Q: What does PET-OMat-S (machine-learned potential) give for Sn<sub>2</sub>Si<sub>3</sub>C<sub>2</sub>Ge<sub>3</sub> (Cm, #8)?
A: The incompressibility is 86 GPa.

Q: What does DFT (LDA) give for MnBi<sub>2</sub>Se<sub>2</sub>Te<sub>2</sub> (P1, #1)?
A: The maximum site-projected spin moment is 4.411 μB.

Q: What does PBE+D3(BJ) give for a two-dimensional crystal of GaS (P6<sub>3</sub>mc, #186) (layer count 3)?
A: The cleavage energy is 0.30 J/m².

Q: What does MACE-MPA-0 (machine-learned potential) give for the RuIr(11-20) surface (P-6m2, #187) (6.8 Å thick layer)?
A: The surface energy γ is 3.12 J/m².

Q: What does MEAM (force field) give for the (11-20) surface of MnFe3 (R-3m) (6.0 Å film)?
A: The surface energy γ is 2.13 J/m².

Task: estimate the DFT (PBE) result for a substitutional silicon impurity at the arsenic site (Si<sub>As</sub>) in ZnSnPAs (Pmm2, #25) (doped with 12.5% silicon).
Answer: lattice constant a 4.101 Å, length of lattice vector b 4.126 Å, lattice parameter c 5.797 Å, average distance from the impurity site to the 4 nearest atoms 2.490 Å and per-atom volume change ΔV/V<sub>0</sub> -0.484 %

Q: What does DFT (PBEsol) give for the Ba<sub>2</sub>BiSb<sub>2</sub>(001) surface (Immm, #71) (5.0 Å thick layer)?
A: The near-Fermi-level density of states (DOS, window half-width ≈ 0.2 eV) is 0.731 states/eV per atom.

Q: What does PBE+D4+SOC give for the AlSb(100) surface (Cmcm, #63) (8.2 Å thick layer) (remark: doubtful: it includes the strain energy of another functional's geometry)?
A: The surface energy γ is 0.80 J/m².

Task: estimate the PET-OMat-S+D3(BJ) (machine-learned potential) result for In<sub>2</sub>Ga<sub>6</sub>Te<sub>2</sub>SbSe<sub>5</sub> (P3m1, #156) (dopant pair: middle).
Answer: pair association energy (negative favors association) 0.587 eV

Task: estimate the DFT (PBEsol) result for NaCl-type NdO.
Answer: average electron speed at the Fermi level 0.768 10⁵ m/s and maximum site-projected spin moment 3.361 μB

Q: What does RPBE give for the WMo<sub>3</sub>N<sub>2</sub>(100) surface (Imm2, #44) (8.4 Å thick layer)?
A: The vacuum work function is 3.53 eV.

Q: What does rVV10 give for a substitutional selenium impurity at the chlorine site (Se<sub>Cl</sub>) in CdI2-type MgCl<sub>2</sub> ((0001)-oriented, in-plane biaxial strain of +1%, 1 of 36 sites doped)?
A: The lattice constant a is 3.693 Å, the lattice parameter c is 5.743 Å, the average distance from the impurity site to the 3 nearest atoms is 2.627 Å and the per-atom volume change ΔV/V<sub>0</sub> is -0.058 %.

Q: What does DFT (LDA) give for the Sc<sub>2</sub>AlN<sub>3</sub>(001) surface (Cmcm, #63) (8.7 Å thick layer)?
A: The avg. NN distance r<sub>NN</sub> is 2.064 Å, the vertical distance between the film's topmost and bottommost nuclei is 6.544 Å and the shortest nearest-neighbor distance is 1.996 Å.

Task: estimate the GFN1-xTB (tight binding) result for W4S3Se4Te (Cm) (remark: doubtful: it relaxed to a cell whose proportions differ from the given one's by over 8%).
Answer: cell volume per atom 18.2 Å^3/atom

Q: What does vdW-DF give for a sheet of orthorhombic GeS (Pnma) (3 layers)?
A: The ionization energy is 5.10 eV.
Experimentally, GeS (orthorhombic (GeS-type, Pnma)) has an ionisation energy of 5.7 eV (photoemission).

Q: What does DFT (LDA) give for a two-dimensional crystal of GeSb<sub>2</sub>Te<sub>4</sub> (R3m, #160) (layer number N = 1)?
A: The cleavage energy is 0.33 J/m².

Task: estimate the DFT (PBEsol) result for a substitutional tin impurity at the arsenic site (Sn<sub>As</sub>) (site 2 of 2) in Al<sub>4</sub>PAs<sub>3</sub> (Amm2, #38) (1 out of 12).
Answer: substitution energy E<sub>sub</sub> 2.39 eV

Task: estimate the DFT (PBE) result for the Ni<sub>3</sub>In<sub>2</sub>Bi<sub>2</sub>(001) surface (C2/m, #12) (10.2 Å thick layer) (remark: doubtful: it includes the strain energy of another functional's geometry).
Answer: surface energy γ 0.52 J/m²

Q: What does DFT (r2SCAN) give for Hf<sub>4</sub>C<sub>3</sub>N (Pm-3m, #221) (remark: doubtful: it includes the strain energy of another functional's geometry)?
A: The formation energy referenced to the Fm-3m phases of HfN and HfC is -66.29 meV atom⁻¹.

Task: estimate the PW91 result for the AlBN<sub>2</sub>(010) surface (Pmc2<sub>1</sub>, #26) (10.0 Å thick layer).
Answer: ionization energy 5.26 eV

Q: What does DFT (r2SCAN) give for a neutral potassium vacancy defect (Vac<sub>K</sub>) (9-fold site) in K<sub>4</sub>CdP<sub>2</sub> (R-3m, #166) (28-site supercell)?
A: The average outward relaxation of the first-neighbor shell around the defect is -0.080 Å and the maximum change in position of a host atom is 0.371 Å.

Task: estimate the DFT (PBE) result for the AlB2-type ScB<sub>2</sub>(11-20) surface (7.8 Å thick layer) (remark: doubtful: it includes the strain energy of another functional's geometry).
Answer: surface energy γ 2.99 J/m²

Task: estimate the SevenNet-l3i5 (machine-learned potential) result for HfTiSi<sub>4</sub> (Amm2, #38).
Answer: cell volume per atom 15.3 Å^3/atom

Q: What does DFT (PBE) give for NbP (I4<sub>1</sub>md, #109)?
A: The calculated highest occupied to lowest unoccupied eigenvalue gap is 0.065 eV.

Q: What does PBE+D3(BJ) give for a sheet of PbZnTe2 (P63mc) (3 layers)?
A: The avg. NN distance r<sub>NN</sub> is 2.762 Å, the vertical distance between the top and bottom atoms is 21.99 Å and the average interlayer distance d is 8.390 Å.

Task: estimate the r2SCAN+D3(BJ) result for a two-dimensional crystal of BiSbTe<sub>3</sub> (Cm, #8) (layer count 2) (remark: doubtful).
Answer: ionization energy 4.50 eV

Task: estimate the PBE+D4 result for the Bi<sub>2</sub>O<sub>2</sub>Te(101) surface (I4/mmm, #139) (7.6 Å thick layer).
Answer: conduction band minimum below the vacuum level 3.10 eV

Q: What does DFT (PBEsol) give for the ZrAgGe(001) surface (I4/mmm, #139) (14.3 Å thick layer)?
A: The vacuum work function is 3.61 eV.

Q: What does DFT (PBE) give for a neutral C interstitial in RuCuAl4 (I422) (24-atom cell)?
A: The near-Fermi-level density of states (DOS, window half-width ≈ 0.4 eV) is 0.411 states/eV per atom.

Task: estimate the RPBE result for the TiRhCoAl(110) surface (P4mm, #99) (8.5 Å thick layer).
Answer: vacuum work function 4.31 eV

Q: What does AM05 give for the Co<sub>2</sub>CSe(100) surface (Pmn2<sub>1</sub>, #31) (8.3 Å thick layer)?
A: The near-Fermi-level density of states (DOS, window half-width ≈ 0.2 eV) is 0.551 states/eV per atom.

Task: estimate the DFT (PBE) result for the NaFeAs(100) surface (P4/nmm, #129) (7.9 Å thick layer) (remark: doubtful).
Answer: vacuum work function 3.24 eV
Experiment gives NaFeAs (P4/nmm) a work function of 2.45 eV (on the (001) face, by laser photoemission, on a cleaved crystal).